DFT results

formula; symmetry; theory; result; measured
hafnium carbodiimide; Pbcn, orthorhombic; G0W0 from r2SCAN; "electrons' onset of fast impact ionisation by G0W0 7.63 eV; calculated band gap by G0W0, as the ionisation rates use it 4.60 eV; lifetime of electrons 15 eV above the conduction bottom by G0W0 1.26 fs"; -
orthorhombic perovskite yttrium scandate; -; G0W0 from r2SCAN; "electrons' onset of fast impact ionisation by G0W0 9.39 eV; calculated band gap by G0W0, as the ionisation rates use it 7.12 eV; holes' onset of fast impact ionisation by G0W0 16.0 eV; lifetime of electrons 15 eV above the conduction bottom by G0W0 0.79 fs"; YScO3 (phase not stated): band gap = 5.8 eV (film, co-sputtered on Ge)
Sn2Zn2SbP3; C2, monoclinic; G0W0 from r2SCAN; "electrons' onset of fast impact ionisation by G0W0 4.82 eV; calculated band gap by G0W0, as the ionisation rates use it 1.07 eV; holes' onset of fast impact ionisation by G0W0 4.1 eV; lifetime of electrons 15 eV above the conduction bottom by G0W0 0.49 fs"; -
HgAs2; P-3m1, trigonal; G0W0 from r2SCAN; "electrons' onset of fast impact ionisation by G0W0 3.96 eV; calculated band gap by G0W0, as the ionisation rates use it 0.98 eV; holes' onset of fast impact ionisation by G0W0 4.1 eV; lifetime of electrons 15 eV above the conduction bottom by G0W0 0.47 fs"; -
CdI2-type hafnium disulfide; -; G0W0 from r2SCAN; "electrons' onset of fast impact ionisation by G0W0 5.92 eV; calculated band gap by G0W0, as the ionisation rates use it 2.21 eV; holes' onset of fast impact ionisation by G0W0 4.1 eV; lifetime of electrons 15 eV above the conduction bottom by G0W0 0.57 fs"; band gap = 1.96 eV (indirect)
zinc hexafluorotitanate; R-3, rhombohedral; G0W0 from r2SCAN; "electrons' onset of fast impact ionisation by G0W0 12.26 eV; calculated band gap by G0W0, as the ionisation rates use it 8.23 eV; lifetime of electrons 15 eV above the conduction bottom by G0W0 4.96 fs"; -
CdSrS2; Pnma, orthorhombic; G0W0 from r2SCAN; "electrons' onset of fast impact ionisation by G0W0 7.52 eV; calculated band gap by G0W0, as the ionisation rates use it 3.10 eV; lifetime of electrons 15 eV above the conduction bottom by G0W0 0.60 fs"; -
laurionite-type barium hydroxide iodide; -; G0W0 from r2SCAN; "electrons' onset of fast impact ionisation by G0W0 8.85 eV; calculated band gap by G0W0, as the ionisation rates use it 6.35 eV; holes' onset of fast impact ionisation by G0W0 10.5 eV; lifetime of electrons 15 eV above the conduction bottom by G0W0 0.85 fs"; -
KInBr4; Pnna; G0W0 from r2SCAN; "electrons' onset of fast impact ionisation by G0W0 11.04 eV; calculated band gap by G0W0, as the ionisation rates use it 5.83 eV; holes' onset of fast impact ionisation by G0W0 12.0 eV; lifetime of electrons 15 eV above the conduction bottom by G0W0 1.72 fs"; -
Cs2AgSbCl6 double perovskite; Fm-3m; G0W0 from r2SCAN; "electrons' onset of fast impact ionisation by G0W0 7.09 eV; calculated band gap by G0W0, as the ionisation rates use it 2.70 eV; holes' onset of fast impact ionisation by G0W0 5.8 eV; lifetime of electrons 15 eV above the conduction bottom by G0W0 1.34 fs"; -
diamond-cubic germanium; Fd-3m, cubic; G0W0 from r2SCAN; "electrons' onset of fast impact ionisation by G0W0 4.89 eV; calculated band gap by G0W0, as the ionisation rates use it 0.71 eV; holes' onset of fast impact ionisation by G0W0 4.7 eV; lifetime of electrons 15 eV above the conduction bottom by G0W0 0.51 fs"; -
ZrSnS3; Pnma; G0W0 from r2SCAN; "electrons' onset of fast impact ionisation by G0W0 4.99 eV; calculated band gap by G0W0, as the ionisation rates use it 1.53 eV; holes' onset of fast impact ionisation by G0W0 4.3 eV; lifetime of electrons 15 eV above the conduction bottom by G0W0 0.51 fs"; band gap = 1.16 eV (powder, optical measurement)
α-Bi2O5Se; -; G0W0 from r2SCAN; "electrons' onset of fast impact ionisation by G0W0 7.73 eV; calculated band gap by G0W0, as the ionisation rates use it 4.67 eV; holes' onset of fast impact ionisation by G0W0 6.6 eV; lifetime of electrons 15 eV above the conduction bottom by G0W0 1.03 fs"; -
Cd2SbAs2I; C2/c; G0W0 from r2SCAN; "electrons' onset of fast impact ionisation by G0W0 4.6 eV; calculated band gap by G0W0, as the ionisation rates use it 1.77 eV; holes' onset of fast impact ionisation by G0W0 3.8 eV; lifetime of electrons 15 eV above the conduction bottom by G0W0 0.51 fs"; -
ordered Mg0.125Cd0.875Te; F-43m, cubic; G0W0 from r2SCAN; "electrons' onset of fast impact ionisation by G0W0 6.49 eV; calculated band gap by G0W0, as the ionisation rates use it 1.99 eV; holes' onset of fast impact ionisation by G0W0 7.7 eV; lifetime of electrons 15 eV above the conduction bottom by G0W0 0.56 fs"; -
ordered ZrSe1.5S0.5; Pm, monoclinic; G0W0 from r2SCAN; "electrons' onset of fast impact ionisation by G0W0 4.93 eV; calculated band gap by G0W0, as the ionisation rates use it 1.34 eV; holes' onset of fast impact ionisation by G0W0 3.5 eV; lifetime of electrons 15 eV above the conduction bottom by G0W0 0.51 fs"; -
SnK2Te5; I4/mcm, tetragonal; G0W0 from r2SCAN; "electrons' onset of fast impact ionisation by G0W0 5.27 eV; calculated band gap by G0W0, as the ionisation rates use it 1.10 eV; holes' onset of fast impact ionisation by G0W0 2.8 eV; lifetime of electrons 15 eV above the conduction bottom by G0W0 0.48 fs"; -
ordered CdTe0.875S0.125; F-43m, cubic; G0W0 from r2SCAN; "electrons' onset of fast impact ionisation by G0W0 6.7 eV; calculated band gap by G0W0, as the ionisation rates use it 1.48 eV; holes' onset of fast impact ionisation by G0W0 7.7 eV; lifetime of electrons 15 eV above the conduction bottom by G0W0 0.59 fs"; -
scheelite-type SrMoO4; I41/a; G0W0 from r2SCAN; "electrons' onset of fast impact ionisation by G0W0 9.89 eV; calculated band gap by G0W0, as the ionisation rates use it 6.18 eV; holes' onset of fast impact ionisation by G0W0 13.8 eV; lifetime of electrons 15 eV above the conduction bottom by G0W0 1.36 fs"; -
InMgBr3; P63/mmc, hexagonal; G0W0 from r2SCAN; "electrons' onset of fast impact ionisation by G0W0 7.21 eV; calculated band gap by G0W0, as the ionisation rates use it 5.53 eV; holes' onset of fast impact ionisation by G0W0 13.3 eV; lifetime of electrons 15 eV above the conduction bottom by G0W0 0.94 fs"; -
InYTe3; Ama2, orthorhombic; G0W0 from r2SCAN; "electrons' onset of fast impact ionisation by G0W0 5.05 eV; calculated band gap by G0W0, as the ionisation rates use it 1.80 eV; holes' onset of fast impact ionisation by G0W0 4.7 eV; lifetime of electrons 15 eV above the conduction bottom by G0W0 0.51 fs"; -
Zn8Te7S; F-43m; G0W0 from r2SCAN; "electrons' onset of fast impact ionisation by G0W0 6.94 eV; calculated band gap by G0W0, as the ionisation rates use it 1.89 eV; holes' onset of fast impact ionisation by G0W0 11.0 eV; lifetime of electrons 15 eV above the conduction bottom by G0W0 0.61 fs"; -
InRbBr4; Pnna, orthorhombic; G0W0 from r2SCAN; "electrons' onset of fast impact ionisation by G0W0 10.94 eV; calculated band gap by G0W0, as the ionisation rates use it 6.03 eV; holes' onset of fast impact ionisation by G0W0 12.6 eV; lifetime of electrons 15 eV above the conduction bottom by G0W0 1.81 fs"; -
zinc-blende GaSb; F-43m; G0W0 from r2SCAN; "electrons' onset of fast impact ionisation by G0W0 4.79 eV; calculated band gap by G0W0, as the ionisation rates use it 0.77 eV; holes' onset of fast impact ionisation by G0W0 4.2 eV; lifetime of electrons 15 eV above the conduction bottom by G0W0 0.49 fs"; band gap = 0.7 eV (ZnS type, 298 K)
ordered ZnSe0.5S0.5; P-4m2, tetragonal; G0W0 from r2SCAN; "electrons' onset of fast impact ionisation by G0W0 8.32 eV; calculated band gap by G0W0, as the ionisation rates use it 3.14 eV; holes' onset of fast impact ionisation by G0W0 12.7 eV; lifetime of electrons 15 eV above the conduction bottom by G0W0 0.70 fs"; -
Ge3Ir2Te3; R-3, rhombohedral; G0W0 from r2SCAN; "electrons' onset of fast impact ionisation by G0W0 4.02 eV; calculated band gap by G0W0, as the ionisation rates use it 1.30 eV; holes' onset of fast impact ionisation by G0W0 4.1 eV; lifetime of electrons 15 eV above the conduction bottom by G0W0 0.60 fs"; -